r2SCAN predicts that Mg2CdMoO6 [R3] has a cell volume per atom of 11.3 Å³/atom.
r2SCAN gives γ-lithium orthophosphate a cell volume per atom of 9.8 Å³/atom. Measurements on it find a volume of 9.83 Å³/atom (diffraction).